Calculated properties

Crystal & Symmetry & System & Theory & Remark & Result & experiment \\
\hline
GaAl5P2Sb4 & Cm & uniaxial [010] strain of +4.5%, laterally clamped & DFT-PBEsol & - & computed bandgap 0.32 eV & - \\
PdSe & P63/mmc & -1% [0001] uniaxial strain & DFT-r2SCAN & - & mean Fermi velocity ⟨vF⟩ 4.581 10⁵ m/s; energy difference ΔE with respect to the unstrained lattice 0.588 meV/atom; applied uniaxial stress (σ > 0 for tension) -0.974 GPa & - \\
Fe13Mn3 & P4/mmm & +0.75% biaxial strain in the (001) plane & MACE-MPA-0 (machine-learned potential) & - & energy difference ΔE with respect to the unstrained lattice 0.745 meV/atom; average of the two in-plane principal stresses (tension taken as positive) 1.377 GPa & - \\
Ru3Co2Cu & Pm & -2% [010] uniaxial strain & DFT-PBE & - & DOS near EF (about ±0.2 eV) 1.290 states/eV per atom; electron spin polarization in an energy window around EF -20.40 %; highest spin magnetic moment among all atomic sites 1.368 Bohr magnetons; energy difference ΔE with respect to the unstrained lattice 4.579 meV/atom; applied uniaxial stress (σ > 0 for tension) -6.080 GPa & - \\
Sb2AlAs3 & I-4m2 & - & DFT-HSE06 & - & computed bandgap 0.00 eV & - \\
SrCaSn2O6 & Fm-3m & at p = 5 GPa & revTPSS & - & effective mass of electrons 0.22 m₀ & - \\
Fe2Pb & P63/mmc & - & DFT (LDA) & - & DOS near EF (about ±0.2 eV) 1.108 states/eV per atom; electron spin polarization in an energy window around EF -61.17 %; highest spin magnetic moment among all atomic sites 2.496 Bohr magnetons & - \\
cubic Laves phase LuFe2 & - & FM spin arrangement & DFT-PBE & - & average volume per atom 15.2 Å3/atom & - \\
NbVO5 & Cc & - & DFT-PBE & doubtful & effective mass of electrons 1.79 m₀ & - \\
Na2BaMgPNO8 & P3 & +2.4% uniaxial strain along [11-20] & PBE0@PBE & - & computed bandgap 7.12 eV & - \\
NaCl-type LuN & - & - & DFT-PBEsol & - & bulk modulus 196 GPa & - \\
Pd2Ni2SiGe3 & Pm & - & DFT-PBE & - & minimum distance from Ge to its nearest neighbors 2.356 angstrom; longest Ge–neighbour distance in the first coordination sphere 2.793 angstrom & - \\
WC-type NbN & P-6m2 & +1.5% biaxial strain in the (11-20) plane & DFT-r2SCAN & - & DOS near EF (about ±0.2 eV) 0.066 states/eV per atom & - \\
MgCuPCl & Pmm2 & +0.75% [100] uniaxial strain & DFT-PBE & - & DOS near EF (about ±0.2 eV) 0.263 states/eV per atom; mean Fermi velocity ⟨vF⟩ 4.648 10⁵ m/s; energy difference ΔE with respect to the unstrained lattice 0.151 meV/atom; applied uniaxial stress (σ > 0 for tension) 0.374 GPa & - \\
B3NAs2 & Imm2 & - & DFT (LDA) & - & computed bandgap 0.19 eV & - \\
Mn4N & Pm-3m & biaxially strained by +2.4% in the (111) plane, cell otherwise fixed & DFT-PBEsol & doubtful & magnetic moment per atom 0.26 μ_B/atom & unstrained Mn4N (ε, Pm-3m): saturation moment per atom 0.228 μB (77 K, magnetic measurement) \\
SrPd2As2 & I4/mmm & - & DFT-PBEsol & - & average volume per atom 19.4 Å3/atom & - \\
Ce2RuAlO6 & P4/mmm & at 2.5 GPa & PET-OMat-S (machine-learned potential) & - & average volume per atom 11.4 Å3/atom & - \\
GeSi5 & I-4m2 & -1.5% (110) biaxial strain & DFT-PBE & - & computed bandgap 0.40 eV & - \\
HfTe2 & - & 2D sheet, +1% equibiaxial in-plane strain & PET-OMat-S (machine-learned potential) & - & lowest zone-center optical phonon frequency (negative if imaginary) 57.38 cm^-1 & - \\
CsTiBr3 & P63/mmc & - & SevenNet-l3i5 (machine-learned potential) & - & ΔEf -1.50 eV per atom & - \\
RuNbO4 & Cmmm & - & AM05 & - & DOS near EF (about ±0.2 eV) 0.642 states/eV per atom; electron spin polarization in an energy window around EF -40.50 %; highest spin magnetic moment among all atomic sites 0.709 Bohr magnetons & - \\
NaAuCl2 & P4/mmm & - & WC & - & lowest zone-center optical phonon frequency (negative if imaginary) 38.07 cm^-1 & - \\
CdMn2GeO6 & P-3m1 & - & PET-OMat-S (machine-learned potential) & doubtful: it relaxed to a cell whose proportions differ from the given one's by over 8%; without LO-TO splitting & highest optical phonon frequency at Γ 736 cm^-1 & - \\
La2NiO4 & I4/mmm & - & DFT-PBEsol & - & magnetic moment per atom 0.11 μ_B/atom & - \\
WZ GaAs & - & - & GFN1-xTB (tight binding) & - & lowest zone-center optical phonon frequency (negative if imaginary) 47.01 cm^-1 & - \\
B6N5P & Cm & - & GFN1-xTB (tight binding) & without LO-TO splitting & highest optical phonon frequency at Γ 1311 cm^-1 & - \\
Ni3NF12 & Im-3m & - & DFT-r2SCAN & - & highest spin magnetic moment among all atomic sites 1.510 Bohr magnetons & - \\
SiCO4 & Cmmm & - & HSE06@PBE & - & computed Eg (direct) 4.553 eV & - \\
SrPbRu2O6 & I-42m & +1% biaxial strain in the (001) plane & DFT-PBE & - & average volume per atom 12.7 Å3/atom & - \\
MnP-type FeAs & Pnma & - & DFT-PBE & - & unit-cell edge length a 5.468 angstrom; b 3.275 angstrom; unit cell dimension c 6.044 angstrom; density 8.024 g/cm³; average distance from each atom to its closest neighbor 2.336 angstrom & a = 5.44, b = 3.371, c = 6.026 Å (diffraction, on the paper's own axes), density 7.85 g/cm³ (orthorhombic) \\
CdGa2GeN4 & I-4 & +1.5% (001) biaxial strain & DFT-PBEsol & - & out-of-plane strain ε⊥ for the (001) orientation -1.725 % & - \\